Computed values

Q: What does DFT (r2SCAN) give for LaLiO₆Ti₂ in #121?
A: The volume is 11 Å^3/atom.

Task: estimate the DFT (r2SCAN) result for NbTa₅ in #10 (ε_biax = +1% in the (001) plane).
Answer: volume 18 Å^3/atom

Task: estimate the DFT-PBE result for O₆STe in #148 (pressure: 3 GPa).
Answer: volume 10 Å^3/atom

Task: estimate the DFT-PBE result for rutile (titanium dioxide) (ε_biax = +1.5% in the (001) plane).
Answer: volume 11 Å^3/atom
Experimentally, unstrained TiO2 (P42/mnm) has a volume of 10.38 Å³/atom (diffraction).

Q: What does DFT-PBEsol give for Ge₆PbSi₅ in #156?
A: The volume is 23 Å^3/atom.

Task: estimate the vdW-DF result for AlBN₂ in #35.
Answer: volume 12 Å^3/atom

Q: What does DFT-PBEsol give for CHfN₂Zr₂ in #156?
A: The volume is 12 Å^3/atom.

Q: What does r2SCAN+rVV10 give for ruthenium tetroxide (RuO₄) in #15 (pressure: 4 GPa)?
A: The volume is 12 Å^3/atom.

Q: What does DFT-PBE give for Al4N3F3 in C2 (-2% biaxial strain in the (001) plane)?
A: The volume is 10 Å^3/atom.

Q: What does DFT (r2SCAN) give for Ag₂Mg in #71 (under uniaxial strain of -1.5% in the [001] direction)?
A: The volume is 18 Å^3/atom.

Q: What does DFT (LDA) give for CuAu-ordered GaInP₂ in #115?
A: The volume is 22 Å^3/atom.

Task: estimate the PBE+D3(BJ) result for Ga₂In₂S₃Se in #156 (ε_biax = +1% in the (0001) plane).
Answer: volume 25 Å^3/atom

Q: What does SevenNet-l3i5 (machine-learned potential) give for Hf₂N₈Ti₃Zr₃ in #10?
A: The volume is 11 Å^3/atom.

Task: estimate the DFT-PBE result for Ga2AlP2As in P3m1.
Answer: volume 22 Å^3/atom

Q: What does rVV10 give for Ca₂F₈GeSn in #99?
A: The volume is 14 Å^3/atom.

Task: estimate the DFT-PBEsol result for AsGa₈P₇ in #146 (ε_biax = -1% in the (0001) plane).
Answer: volume 18 Å^3/atom